Computed values

HfZr2Se6 (R-3), sheet, 1 layer | PBE+D3(BJ) | mean nearest-neighbour (NN) spacing: 2.676 Å | out-of-plane distance between the outermost atoms: 3.183 Å | lattice constant a: 6.488 Å
kagome FeGe | DFT-PBE | lattice constant a: 4.969 Å | length of lattice vector c: 4.058 Å | crystal density: 7.376 g/cm³ | mean nearest-neighbour (NN) spacing: 2.485 Å | smallest interatomic separation: 2.485 Å; vs experiment: a = 4.993, c = 4.053 Å (B35 (CoSn-type) kagome, single crystal, 270 K, synchrotron single-crystal XRD)
NbTiO4 (Cmmm), (100) surface, 6.7 Å film | DFT-PBE | E_surf: 0.46 J/m^2
tungsten ruthenium oxide (WRu3O8) (Pmmm), neutral vacant O site (Va_{O}) (site 4 of 4), supercell of 24 atoms | DFT-r2SCAN | average nearest-neighbor outward relaxation at the defect site: -0.197 Å
tetragonal LaC2, Ba on the La site (Ba_{La}), site fraction 1/8 | MACE-MPA-0 (machine-learned potential) | substitution energy E_sub: 1.40 eV
hafnium zirconium niobium nitride (Hf2Zr3NbN6) (P2/m), neutral O interstitial (O_{i}), supercell size: 24 atoms, reference: pure elements | RPBE (remark: doubtful: it includes the strain energy of another functional's geometry) | formation energy: 0.56 eV
orthorhombic PtSi (Pnma), Zn substituting for Pt, 1 in 16 | SCAN | mean density of states in a window of roughly ±0.4 eV centred on E_F: 0.255 states/eV per atom
Zr3Si2 (P4/mbm), (100) surface, 10.7 Å film | DFT-r2SCAN (remark: doubtful: it includes the strain energy of another functional's geometry) | E_surf: 2.34 J/m^2
Ta3CN2 (R32), Mo on the Ta site (Mo_{Ta}), site fraction 1/12 | DFT-PBEsol | substitution energy E_sub: 0.51 eV
tetragonal BiOBr (P4/nmm), neutral vacant Br site (Va_{Br}), supercell size: 24 atoms, reference: pure elements | rSCAN (remark: doubtful: it includes the strain energy of another functional's geometry) | formation energy: 3.19 eV
Tl2ZnGeSe4 (I-42m) | DFT (LDA) (remark: doubtful: it includes the strain energy of another functional's geometry) | formation energy per atom: -0.39 eV/atom
hafnium tungsten oxide (HfWO4) (P4/mmm), (101) slab, 11.5 Å thick layer | DFT-PBEsol | E_surf: 1.04 J/m^2
3R-MoTe2 (R3m), neutral Mo vacancy, 36-atom cell | DFT-r2SCAN | total spin magnetic moment of the cell: 2 Bohr magnetons | largest atomic spin magnetic moment: 0.382 Bohr magnetons
NbGe2 (I4/mmm), (001) surface, 17.0 Å film | DFT-PBE | mean density of states in a window of roughly ±0.2 eV centred on E_F: 0.320 states/eV per atom
NiAs-type SnCu (P63/mmc), (10-10) surface, 10.6 Å film | DFT-r2SCAN | WF: 4.47 eV
ordered Hf1.5Ti0.5CN(110) slab (P4mm), 9.1 Å thick layer | DFT-PBE | E_surf: 1.40 J/m^2
gold antimonide (Au5Sb) (R32), neutral Sb on the Au site (Sb_{Au}) (next to 9 Au and 3 Sb), 24-atom simulation cell, Sb-rich chemical potentials | PET-OMAD-S (machine-learned potential) | formation energy: 0.64 eV
Co-Ni-Cu compound Co2Ni2Cu (R-3m), (10-11) slab, 8.5 Å thick layer | r2SCAN+rVV10 | calculated bandgap energy: 0.00 eV
NbW3SSe7 (P3m1), neutral vacant Se site (Va_{Se}) (site 6 of 7), supercell of 36 atoms | rev-vdW-DF2 | mean density of states in a window of roughly ±0.4 eV centred on E_F: 0.236 states/eV per atom
Si2CGe(100) slab (Pmn21), 4.9 Å thick layer | PBE+D3(BJ) | mean density of states in a window of roughly ±0.2 eV centred on E_F: 0.350 states/eV per atom
CdI2-type MgI2 | DFT (LDA) | calculated smallest direct gap: 3.450 eV
Hf4Zr2C3N3 (Cm), neutral Hf vacancy (next to 3 C and 3 N), 24-atom cell, from the pure elements | DFT (LDA) (remark: doubtful: it includes the strain energy of another functional's geometry) | formation energy: 6.63 eV
ordered Ga0.25Al0.75P0.5Sb0.5 (P-4m2), neutral P on the Al site (P_{Al}) (next to 2 P and 2 Sb), supercell size: 32 atoms, reference: pure elements | PET-OMAD-S (machine-learned potential) | formation energy: 1.87 eV
B2SbAs (P-4m2), Si on the Sb site (Si_{Sb}), site fraction 1/8 | DFT-PBE (remark: doubtful) | substitution energy E_sub: -0.65 eV